Calculated properties

At the r2SCAN meta-GGA level, trigonal K4Hf5O12 (No. 164) shows a magnetic moment of 0.0 μB per atom.
At the r2SCAN meta-GGA level, rhombohedral Ba3In(BO3)3 (No. 148) shows a magnetic moment of 0.0 μB per atom.
At the r2SCAN meta-GGA level, orthorhombic Mn2RuAl3 (No. 51) shows a magnetic moment of 0.0 μB per atom.
According to r2SCAN meta-GGA, La2NiCu3 (Pmm2) has a magnetic moment of 0.0 μB per atom.
According to HSE06 hybrid DFT, NiVO4 (Cmcm) has a magnetic moment of 0.2 μB per atom.
According to r2SCAN meta-GGA, rhombohedral Y2FeAl3 (No. 166) has a magnetic moment of 0.4 μB per atom.
According to r2SCAN meta-GGA, FeCo4Al3 (P4/mmm) (remark: the magnetic order is undecided) has a magnetic moment of 0.7 μB per atom.
Experimentally, BaFeO3 (cubic perovskite, Pm-3m) has a saturation moment per atom of 0.7 μB (powder, in a saturating field, magnetisation). At the r²SCAN+U level, 6H-BaFeO3 (No. 194) (remark: the magnetic order is undecided) shows a magnetic moment of 0.0 μB per atom.